First-principles data

1. rhombohedral CdGaSbTe (No. 160): HSE calculated direct gap Eg^dir 0.60 eV, bandgap calculated with spin–orbit coupling (SOC) 0.33 eV
2. monoclinic silver palladium fluoride AgPdF₄ (No. 12): r²SCAN shear modulus 12 GPa, elastic modulus (E) 33 GPa
3. Li7In2 (P-3m1): r²SCAN net magnetization 0.00 Bohr magnetons per atom
4. tetragonal intermetallic LaZrIr (No. 129): r²SCAN formation energy from the elements -0.76 eV atom⁻¹
5. monoclinic Na₂SnTeO₆ (No. 14): r²SCAN electron density-of-states effective mass 0.49 mₑ, hole density-of-states effective mass 7.78 mₑ, minimum CB to CB+1 separation ΔE_min around the CBM 2.45 eV, effective electron mass mn* in the direction of lowest mass 0.45 mₑ, largest principal value of the conduction-band effective mass tensor 0.55 mₑ, energy separation between the CBM and the opposite-spin conduction band edge 0.00 eV
6. Cs2Mg3SnP4 (Ibam): r2SCAN+rVV10 formation energy from the elements -0.71 eV atom⁻¹
7. orthorhombic zinc beryllium oxide Zn₂BeO₃(100) surface (No. 44): r2SCAN+rVV10 surface energy σ 1.25 J/m^2
8. monoclinic Ba₃SeO₆(311̄) surface (No. 12): r²SCAN surface energy σ 0.64 J/m^2
9. MnB4 (Pnnm): r²SCAN average volume per atom 7.2 Å³/atom; vs expt.: MnB4 (C2/m): volume 7.33 Å³/atom (diffraction)
10. Cu32H (Pm-3m), no spin: r²SCAN formation energy from the elements 0.01 eV atom⁻¹
11. Ti4CN3 (R-3m), (01-18) surface: r²SCAN surface energy σ 1.57 J/m^2
12. rhombohedral bismuth telluride Bi₂Te₃ (No. 166), start: r²SCAN: G0W0@r2SCAN minimum direct gap from r²SCAN-based G₀W₀ 0.65 eV, G₀W₀/r²SCAN gap difference Eg(direct) − Eg(fundamental) 0.00 eV; vs expt.: smallest direct gap 0.18 eV
13. La3AsS3 (P213), (100) surface: r²SCAN (remark: on (100), N next to La, H to As) r2SCAN final-state (FS) energy of NH₃ split into neighbouring adsorbates -1.40 eV
14. KPt6TlB2 (P6/mmm): r2SCAN+rVV10 shear modulus 42 GPa, elastic modulus (E) 116 GPa
15. farringtonite (Mg₃(PO₄)₂): r2SCAN+rVV10 formation energy from the elements -2.89 eV atom⁻¹; vs expt.: formation enthalpy -3780 kJ/mol (powder, 298 K, tabulated thermochemical value)
16. hexagonal intermetallic ZrFe₃ (No. 194): r²SCAN net magnetization 1.51 Bohr magnetons per atom